| Formula | Space group | System | Method | Remark | Result | experiment |
|---|---|---|---|---|---|---|
| HfMo2N3 | P-3m1 | - | PET-OMat-S (machine-learned potential) | - | formation energy from the elements -0.74 eV per atom | - |
| ZrMoSe4 | - | 2D slab, +2% uniaxial strain in its plane, at right angles to a shortest lattice vector | GGA-PBE | - | DOS near EF (about ±0.2 eV) 0.525 states/eV per atom | - |
| Pb2SSe | P2_1/m | -2.4% uniaxial strain along [001] | GGA-PBE | - | longest Pb–neighbour distance in the first coordination sphere 3.106 angstrom; average transverse strain 0.820 % | - |
| arsenic trichloride (AsCl3) | - | 2D slab | DFT-LDA | - | EA 4.51 eV | - |
| nickel monosilicide (NiSi) | Pmmn | +3.6% biaxial strain in the (010) plane, other dimensions held | SevenNet-0 (machine-learned potential) | doubtful: it relaxed to a cell whose proportions differ from the given one's by over 8%; without LO-TO splitting | highest phonon wavenumber at q = 0 (without LO–TO splitting) 350 cm-1 | NiSi (Pnma): highest zone-centre phonon 398 cm⁻¹ (film, Raman scattering at room temperature) |
| Tl3VSe4 | I-43m | -4.5% biaxial strain in the (001) plane, other dimensions held | GGA-PBEsol | - | energy difference ΔE with respect to the unstrained lattice 29.26 meV per atom; mean biaxial stress (tension positive) -3.927 GPa | - |
| 2H-silicon | - | +0.8% uniaxial strain along [0001] | rSCAN | - | atomic volume 20.2 A^3/atom | unstrained Si (Fd-3m): volume 20.02 Å³/atom (diffraction) |
| antifluorite magnesium germanide | - | at 3 GPa | GGA-PBE | doubtful: the gap is so narrow that the bands may be crossed or inverted | computed minimum direct band gap 1.413 eV | Mg2Ge (antifluorite, Fm-3m) at ambient pressure: smallest direct gap 1.64 eV (E0 transition at k = 0, tentative assignment, electroreflectance) |
| CoAg | Pm-3m | - | WC | - | DOS near EF (about ±0.2 eV) 1.105 states/eV per atom; ⟨vF⟩ 3.041 10⁵ m/s; degree of spin polarisation around EF -72.99 %; maximum local spin moment 1.653 μ_B | - |
| AgCd2AlS4 | Pmn2_1 | +1% biaxial strain in the (001) plane | GGA-PBE | - | computed minimum direct band gap 1.504 eV | - |
| NbWMo2 | Cmm2 | +1.5% uniaxial strain along [100] | r2SCAN meta-GGA | - | DOS near EF (about ±0.2 eV) 0.456 states/eV per atom; ⟨vF⟩ 7.094 10⁵ m/s | - |
| W3MoGeSi7 | Cm | - | SevenNet-l3i5 (machine-learned potential) | without LO-TO splitting | highest phonon wavenumber at q = 0 (without LO–TO splitting) 471 cm-1 | - |